Computed values

At the r²SCAN level, CoPd2(010) (space group #71) (9.2 Å film) shows a WF of 4.77 eV.
At the PBEsol+DMFT level, TiVO4(001) (space group #51) (9.4 Å film) shows a max. long-lived d moment (PM state) of 0.909 μ_B, a highest instantaneous on-site magnetic moment of the d electrons of 1.555 μ_B and a mass enhancement factor of 4.135.
At the GGA-PBEsol level, AlB2-type NbB2 (space group #191) shows a D(E) averaged from about 0.4 eV below to about 0.4 eV above EF of 0.320 states/eV per atom.
According to DD-r2SCANH, a Ga atom occupying a B lattice site (Ga_B) in Ag2AlBS4 (space group #82) (1 in 5) has a calculated maximum bandgap in the neighbourhood of the Fermi energy of 3.561 eV and a calculated electronic gap between occupied and empty levels of 3.561 eV.
At the HISS level, a Mg atom occupying a Zn lattice site (Mg_Zn) in BaZnIn3 (space group #107) (1 in 5) shows a D(E) averaged from about 0.4 eV below to about 0.4 eV above EF of 0.276 states/eV per atom.
According to GGA-PBEsol, Mg3Hf3Zr (space group #176) has an elastic stiffness c33 of 151.4 GPa, an elastic stiffness c44 of 35.76 GPa, a polycrystalline Poisson's ratio ν (Hill average) of 0.282, a longitudinal acoustic velocity (polycrystalline average) of 4.071 km s⁻¹, an aggregate shear-wave velocity VS of 2.242 km s⁻¹ and an elastic Debye temperature θD of 267.3 K.
At the HSE level, a vanadium atom occupying a Si lattice site in TaSi2 (space group #153) (1 in 18) shows a D(E) averaged from about 0.4 eV below to about 0.4 eV above EF of 0.265 states/eV per atom.
According to HSE12, Nb2Ni2GeSi(010) (space group #26) (21.3 Å film) has a calculated E_gap of 0.00 eV.
At the SevenNet-0 (machine-learned potential) level, Sc substituting for Nb in Heusler NbCo2Al (space group Fm-3m) (1 in 8) shows a substitution energy of -0.78 eV.
At the HSE level, the neutral Zr self-interstitial (Zr_i) in HfZrPd4In2 (space group #187) (32-atom cell) shows a D(E) averaged from about 0.4 eV below to about 0.4 eV above EF of 0.408 states/eV per atom.
According to HSE, GdBi(001) (space group #225) (12.6 Å film) (remark: doubtful) has a D(E) averaged from about 0.2 eV below to about 0.2 eV above EF of 0.079 states/eV per atom and a spin polarization near the Fermi level of 50.33 %.
At the r2SCAN+D4 level, Ba8CaSe3Te6 (space group #157) shows a hole conductivity effective mass (directional harmonic mean) of 0.479 mₑ.
According to GGA-PBEsol, an Au atom occupying a Mn lattice site (Au_Mn) in Mg2MnO3 (space group #71) (1 in 6) (remark: doubtful: it relaxed to a cell whose proportions differ from the given one's by over 8%) has a substitution energy of 3.26 eV.
At the r2SCAN+rVV10 level, Pb3Sn2SeTe4(100) (space group #44) (6.7 Å film) shows a WF of 4.23 eV.
At the HSE level, Ti10Sn7 (space group #162) shows a D(E) averaged from about 0.4 eV below to about 0.4 eV above EF of 0.608 states/eV per atom.
At the GGA-PBEsol level, Li3UO4(100) (space group #139) (11.1 Å film) shows a nearest-neighbor distance averaged over all atoms of 2.057 Å, an extent of the slab's atomic coordinates along the surface normal of 8.922 Å and a minimum atomic pair distance r_min of 1.972 Å.
At the HSE06+D3(BJ) level, a neutral Ta interstitial in TaNb2WSe8 (space group Pmm2) (24-atom cell) shows a D(E) averaged from about 0.4 eV below to about 0.4 eV above EF of 0.234 states/eV per atom.
At the HISS+SOC level, Au2Zn2In(100) (space group #127) (7.8 Å film) shows a WF of 4.57 eV.
According to r²SCAN, the (001) surface of RuO2 (space group C2/m) (10.8 Å film) has a D(E) averaged from about 0.2 eV below to about 0.2 eV above EF of 0.556 states/eV per atom.
According to GGA-PBEsol, Mg3ZrCu4(10-10) (space group #166) (3.8 Å film) has a surface formation energy of 1.48 J/m².
According to GGA-PBEsol, Nb4CuGaC2 (space group #187) has a cell length a of 3.125 Å, a lattice parameter c of 13.17 Å, a volumetric mass density of 7.890 g cm⁻³, a nearest-neighbor distance averaged over all atoms of 2.313 Å and a minimum atomic pair distance r_min of 2.156 Å.
Experimentally, SiS2 (I-42d) has a volume of 21.34 Å³/atom (diffraction). At the LDA level, SiS2 (space group P21/c) shows a volume per atom of 21.3 Å³ per atom.
At the r2SCAN+D4 level, a neutral Se-on-S antisite defect (Se_S) (site 2 of 2) in Cd8S3Se3Te2 (space group #6) (32-atom cell) shows a calculated maximum bandgap in the neighbourhood of the Fermi energy of 0.908 eV and a calculated electronic gap between occupied and empty levels of 0.908 eV.
According to PET-OMat-S (machine-learned potential), YbPdZn(001) (space group #62) (3.9 Å film) has a surface formation energy of 1.13 J/m².
According to GGA-PBEsol, Sc substituting for Ti (14-fold site) in Ti5Ni3 (space group P4/mmm) (1 in 20) has a D(E) averaged from about 0.4 eV below to about 0.4 eV above EF of 1.092 states/eV per atom.
According to vdW-DF2, a Zn atom occupying a Co lattice site (Zn_Co) in Heusler MnCo2Si (1 in 16) (remark: doubtful: it includes the strain energy of another functional's geometry) has a substitution energy of 1.69 eV.
According to PET-OMat-S (machine-learned potential), Sc2MnRh3(010) (space group #65) (19.7 Å film) has a surface formation energy of 1.58 J/m².
At the MACE-MPA-0 (machine-learned potential) level, Pt substituting for In in TiAl3-type Pd3In (space group I4/mmm) (1 in 8) shows a substitution energy of 1.51 eV.
According to GGA-PBEsol, NiTa2O6 (space group #136) has a net magnetization of 0.22 μB per atom.
At the SevenNet-l3i5 (machine-learned potential) level, VWMoRu (space group #216) (remark: without LO-TO splitting) shows a highest Γ-point phonon frequency of 166 cm⁻¹.
According to HSE, a (001) slab of CaCo4Sn6 (about 9 Å thick (on the ordered crystal's own axes), with Pb for the outermost Sn) has a calculated E_gap of 0.00 eV.
At the TM level, a neutral Pd-site vacancy (V_Pd) (next to 3 Au, 4 Pd and 5 Pt) in Pt3Pd4Au (space group #12) (32-atom cell, from the pure elements) (remark: doubtful: it includes the strain energy of another functional's geometry) shows a ΔEf of 1.57 eV.